Calculated properties

La₃Y₃Bi₃Te₂Se in #8, at a pressure of 3 GPa / GGA-PBEsol / volume: 29.3 Å³ per atom
HfTiN₂S in #107, +1% (001) biaxial strain / AM05 / volume: 18.3 Å³ per atom
TaSiTe in P4/nmm / HSE06+D3(BJ) / volume: 19.4 Å³ per atom
TaCrC in #156 / HSE12 / volume: 11.5 Å³ per atom
Ga₂Al₃P₃As₂ in #160, -0.5% (0001) biaxial strain / MACE-MPA-0 (machine-learned potential) / volume: 21.7 Å³ per atom
La₂NiZnC in #123 / r²SCAN / volume: 21.1 Å³ per atom
SrCu₂O₄ in #53 / r²SCAN / volume: 13.7 Å³ per atom
MgZn2SSe2 in I-4m2, +3% biaxial strain in the (100) plane / r²SCAN / volume: 23.6 Å³ per atom
MgZn₅S₄Te₂ in #8 / HSE06 / volume: 23.3 Å³ per atom
Sr₂SiGeO₆ in #225 / rigid-ion Morse (force field) / volume: 10.8 Å³ per atom
ZrIr₂Zn in #123 / HSE12s / volume: 15.4 Å³ per atom
Li₂BiIO₆ in #225 / r²SCAN / volume: 14.0 Å³ per atom
La₃YP₄ in #221 / GGA-PBEsol / volume: 25.6 Å³ per atom
rock-salt scandium monosulphide in #225 / r2SCAN+SOC / volume: 17.7 Å³ per atom [expt.: volume = 17.23 Å³/atom (diffraction)]
Sn₅Ge₄Si in #44 / r²SCAN / volume: 28.4 Å³ per atom
Zr₃MoRu₂ in #123 / r²SCAN / volume: 17.7 Å³ per atom